DFT results

crystal	case	theory	mean atomic volume [A^3/atom]	observed
zinc-blende cadmium selenide	-1% biaxial strain parallel to (110)	LDA	27	unstrained CdSe (P63mc): volume = 28.05 Å³/atom (diffraction)